Calculated properties

At the DFT (PBEsol) level, Sc2MgO4 [R3m] (at 5 GPa) shows a static dielectric constant of 18.0. At the DFT (PBEsol) level, Fe<sub>6</sub>PdNi [P4/mmm, #123] (-4.5% biaxial strain parallel to (001)) shows a largest spin moment on one atom of 2.669 μB, an energy relative to the unstrained cell of 4.302 meV/atom and a mean in-plane stress, positive in tension of -0.884 GPa. At the PET-OMAD-S (machine-learned potential) level, Cu<sub>3</sub>AsP<sub>2</sub>Cl<sub>2</sub> [Fmm2, #42] shows a lowest optical phonon at the zone centre (negative if imaginary) of -48.25 cm⁻¹. According to DFT-LDA, RbLaF<sub>4</sub> [R-3m, #166] (-0.8% biaxial strain parallel to (0001)) has an energy relative to the unstrained cell of 1.141 meV/atom and a mean in-plane stress, positive in tension of -1.026 GPa. At the r2SCAN meta-GGA level, Ba2PdO3 [Immm] (-1.5% biaxial strain in the (001) plane) shows a volume of 17.1 Å³/atom. In the lab, unstrained Ba2PdO3 (Immm) shows a volume of 17.39 Å³/atom (diffraction). According to DFT (PBEsol), Cu2PbSnTe4 [I-4] (+2.4% biaxial strain in the (100) plane, other dimensions held) has a mean distance to the nearest neighbour of 2.695 Å, a shortest distance from Sn to its first shell of neighbours of 2.908 Å and a longest distance from Sn to its first shell of neighbours of 2.912 Å. According to DFT (PBEsol), Pt<sub>3</sub>NiCu<sub>8</sub> [Pmmm, #47] has a lattice constant a of 3.665 Å, a lattice constant b of 3.679 Å, a lattice constant c of 10.98 Å, a density of 12.92 g/cm³, a mean distance to the nearest neighbour of 2.584 Å and a shortest distance from Cu to its first shell of neighbours of 2.570 Å. According to PBE0@PBE, Hf<sub>4</sub>S<sub>7</sub>Se [P3m1, #156] has a calculated band gap of 1.91 eV. At the DFT-LDA level, W<sub>3</sub>MoS<sub>8</sub> [Imm2, #44] (+2.25% biaxial strain parallel to (010)) shows a hole mass (harmonic mean over directions) of 0.577 m_e. According to DFT (PBEsol), ZrSiC<sub>2</sub> [R3m, #160] (at a pressure of 2.5 GPa) has a volume of 13.0 Å³/atom. According to PBE+U, Ba2Fe3AgO6 [Fmmm] has a largest spin moment on one atom of 3.700 μB. At the DFT (PBE) level, Ru2Al9 [P21/c] shows a formation energy of -0.37 eV/atom. At the HSE06 hybrid DFT level, Zn<sub>3</sub>Pb<sub>5</sub>O<sub>8</sub> [P4mm, #99] shows a calculated band gap of 1.75 eV. At the DFT (PBE) level, Cr [Im-3m] (remark: doubtful) shows a bulk modulus of 261 GPa. Experimentally, it has a bulk modulus of 160 GPa (bcc). At the DFT (PBEsol) level, CsAuSe [Cmcm] (+2.25% biaxial strain in the (001) plane) (remark: without LO-TO splitting) shows a highest zone-center phonon frequency of 234 cm-1. According to DFT-LDA, gamma′-Ni<sub>4</sub>N has a net magnetic moment of 0.21 μB/atom. At the optB86b-vdW level, B1 HfC shows a density of states within about 0.2 eV of the Fermi level of 0.140 states/eV per atom. According to PET-OMAD-S (machine-learned potential), Cd<sub>4</sub>HgSe<sub>2</sub>Te<sub>3</sub> [Imm2, #44] has a bulk modulus of 44 GPa. According to MACE-MPA-0 (machine-learned potential), rock-salt FeO (I4/mmm starting geometry) has an energy relative to the rocksalt structure of 0.00 meV/atom. At the DFT (PBE) level, MgCdS2 [R-3m] (-0.75% biaxial strain in the (0001) plane) shows a static dielectric constant of 23.8. According to r2SCAN meta-GGA, InFe<sub>3</sub>O<sub>6</sub> [C2/m, #12] has a largest spin moment on one atom of 4.080 μB. At the DFT (PBEsol) level, In6Ga2Te7S [Amm2] shows a volume of 29.3 Å³/atom. At the r2SCAN meta-GGA level, Mg<sub>3</sub>Na<sub>2</sub>P<sub>2</sub>S [P4/mmm, #123] (in the unit cell of Mg<sub>3</sub>Ag<sub>2</sub>P<sub>2</sub>S) shows a mean distance to the nearest neighbour of 2.563 Å and a mean distance from the Na site to its 12 nearest neighbours of 2.901 Å. At the DFT (PBE) level, BaCa<sub>2</sub>Bi<sub>2</sub> [P-3m1, #164] shows a formation energy of -0.93 eV/atom. At the DFT-LDA level, LiCrTiO<sub>4</sub> [Imma, #74] (+1.6% biaxial strain parallel to (010)) shows a largest spin moment on one atom of 2.460 μB. According to DFT-LDA, BaFe<sub>2</sub>Se<sub>3</sub> [Cmcm, #63] has a formation energy of -0.87 eV/atom. At the PET-OMat-S (machine-learned potential) level, Ir<sub>2</sub>PtNiSi<sub>4</sub> [Pm, #6] shows a shear modulus (Hill average) of 81.61 GPa and a Young's modulus (Hill average) of 213.9 GPa. At the BLYP level, MnFeCo [I4mm, #107] (-3% uniaxial deformation along [110], cell otherwise fixed) (remark: doubtful) shows a density of states within about 0.2 eV of the Fermi level of 1.565 states/eV per atom, a mean Fermi velocity of 2.494 10⁵ m/s, a spin polarisation near the Fermi level of -28.85 %, a largest spin moment on one atom of 1.847 μB, an energy relative to the unstrained cell of 7.212 meV/atom and a uniaxial stress, positive in tension of -6.810 GPa. At the r2SCAN meta-GGA level, Ag2H6SeSO10 [P1] shows a mean electron effective mass of 0.56 m_e. At the PET-OMat-S (machine-learned potential) level, LaNiCoGe2 [I-4m2] shows a bulk modulus of 103 GPa. According to DFT-LDA, HfSiC2 [P63mc] has a hole mass (harmonic mean over directions) of 1.158 m_e. At the rev-vdW-DF2 level, SnPbO2 [Cmc21] (+1.5% biaxial strain in the (001) plane) shows a hole mass (harmonic mean over directions) of 1.616 m_e, an energy relative to the unstrained cell of 2.082 meV/atom and a mean in-plane stress, positive in tension of 1.381 GPa.